DFT results

Formula  Space group  Case  Method  Remark  Result  lab value
InGe$_{2}$  No. 12  -  r2SCAN  -  mean atomic volume 21 Å^3/atom  -
hcp Mg  No. 194  -1.2% uniaxial strain parallel to [11$\bar{2}$0]  r2SCAN  -  mean density of states in a window of roughly ±0.2 eV centred on E$_{F}$ 0.362 states/eV per atom; mean Fermi speed 9.302 10⁵ m/s; orientationally averaged unscreened plasma frequency 7.366 eV; (ρλ)_avg over directions 10.57 10⁻¹⁶ Ω m²; strain energy 0.527 meV per atom; σ (uniaxial, tension positive) -0.734 GPa  -
Sr$_{2}$Ca$_{4}$GeO$_{8}$  No. 139  -  r2SCAN+D3(BJ)-ATM  -  directional harmonic mean hole mass ⟨1/m$_{h}$*⟩⁻¹ 1.133 m_e  -
Hf$_{2}$GeTiO$_{8}$  No. 35  at the lattice parameters of Hf$_{2}$ZrTiO$_{8}$  r2SCAN  without LO-TO splitting  maximum zone-center phonon frequency (no LO-TO splitting) 736 cm^-1  -
Heusler Co2MnSb  Fm-3m  at 6 GPa  r2SCAN  -  mean density of states in a window of roughly ±0.2 eV centred on E$_{F}$ 0.188 states/eV per atom; mean Fermi speed 8.472 10⁵ m/s; spin polarization near E$_{F}$ 99.98 %; maximum local spin moment 3.632 μ_B  -
HgSe  No. 160  -  PET-MAD-S 1.6 (machine-learned potential)  -  mean atomic volume 30 Å^3/atom  HgSe (F-43m): volume = 27.98 Å³/atom (diffraction)
YScCTe  No. 186  -  PBEsol  -  formation energy per atom -0.9 eV/atom  -
NbN  No. 109  (001) biaxial strain, ε = -2.4%  r2SCAN  -  computed minimum direct band gap 1.051 eV  -
SnZn$_{3}$TeSe$_{3}$  No. 6  -  PBEsol  -  total (electronic + ionic) dielectric constant 14  -
Ba$_{2}$Sr$_{2}$Cu  No. 123  -  r2SCAN  -  lattice parameter along the a axis 6.271 Å; c lattice constant 6.407 Å; density 3.384 g/cm^3; average nearest-neighbour interatomic distance 3.409 Å  -
MoP2  C2/m  -  SCAN+rVV10  -  computed band gap 0.0 eV  MoP2 (orthorhombic Cmc21): band gap = 0 eV (metallic, no gap)
In5C3N  P63mc  -  PET-MAD-S 1.6 (machine-learned potential)  -  Hill shear modulus 55.55 GPa; Young's modulus (Voigt–Reuss–Hill average) 141.7 GPa; elastic stiffness c11 199.8 GPa; elastic stiffness c12 89.18 GPa; elastic stiffness c13 56.20 GPa; elastic stiffness c33 159.5 GPa  -